At the rigid-ion Morse (force field) level, MgTiO3 in Cmc21 shows a volume per atom of 10.4 Å3/atom. Experiment gives MgTiO3 (R-3) a volume of 10.25 Å³/atom (diffraction).
According to r2SCAN+rVV10, Fe2BiSbO8 in Immm (+1.6% uniaxial strain along [100]) has a volume per atom of 11.5 Å3/atom.
At the HSE06 hybrid DFT level, Ga2SiS in I-42d (+2% uniaxial strain along [100]) shows a volume per atom of 21.9 Å3/atom.
According to r2SCAN+D4+SOC, Ba3SrZnAu in Pmm2 has a volume per atom of 41.2 Å3/atom.
At the HSE06+D3(BJ) level, La5C in R-3m shows a volume per atom of 30.3 Å3/atom.
According to HSE06 hybrid DFT, ZrPtZn in P-62m has a volume per atom of 17.4 Å3/atom.
According to r2SCAN meta-GGA, HfWAu8 in Cmmm has a volume per atom of 17.6 Å3/atom.
According to DFT (PBEsol), Cd4Se3Te in Pmm2 has a volume per atom of 29.5 Å3/atom.
According to MACE-MPA-0 (machine-learned potential), MgYIr2Ga2 in P-3m1 has a volume per atom of 18.0 Å3/atom.
According to DFT (PBEsol), trirutile MgTa2O6 (+0.8% uniaxial strain along [110]) has a volume per atom of 11.5 Å3/atom. Experiment gives unstrained MgTa2O6 (P42/mnm) a volume of 11.38 Å³/atom (diffraction).
At the DFT-LDA level, Sc2Ni2Si in Immm shows a volume per atom of 14.5 Å3/atom.
According to r2SCAN meta-GGA, V in Im-3m has a volume per atom of 13.3 Å3/atom. Experimentally, V (Im-3m) has a volume of 13.89 Å³/atom (diffraction).
According to BEEF-vdW, Ti2SSe3 in Pm (-3% uniaxial strain along [100]) has a volume per atom of 22.5 Å3/atom.
At the r2SCAN meta-GGA level, Y2Ni2Te in P-6m2 (+2% biaxial strain in the (0001) plane) shows a volume per atom of 22.7 Å3/atom.
According to HSE06 hybrid DFT, Ge2SSe in I41/amd has a volume per atom of 20.8 Å3/atom.
According to PET-OMat-S (machine-learned potential), W2SiGe in Cmmm has a volume per atom of 15.3 Å3/atom.
According to optPBE-vdW, SrPbCu2O2Se2 in P3m1 has a volume per atom of 20.6 Å3/atom.
At the rMS-RPBEl level, Cd2SeTe in P3m1 shows a volume per atom of 32.7 Å3/atom.
At the PET-MAD-S 1.6 (machine-learned potential) level, ZrAu5P in P4/mmm shows a volume per atom of 18.7 Å3/atom.
At the r2SCAN meta-GGA level, AgZrTa in Cmme shows a volume per atom of 19.3 Å3/atom.
At the HSE06 hybrid DFT level, Pd8TeS in P-4 (-1.6% biaxial strain in the (001) plane) shows a volume per atom of 15.7 Å3/atom.
According to LAK, cubic KTaO3 (-2.4% uniaxial strain along [001]) has a volume per atom of 12.7 Å3/atom. Experiment gives unstrained KTaO3 (Pm-3m) a volume of 12.69 Å³/atom (298 K, diffraction).
According to DFT-LDA, Zr6In3CAs2 in Cm has a volume per atom of 20.2 Å3/atom.
According to HSE06 hybrid DFT, BaCa3Se4 in P4/mmm (at 2 GPa) has a volume per atom of 28.1 Å3/atom.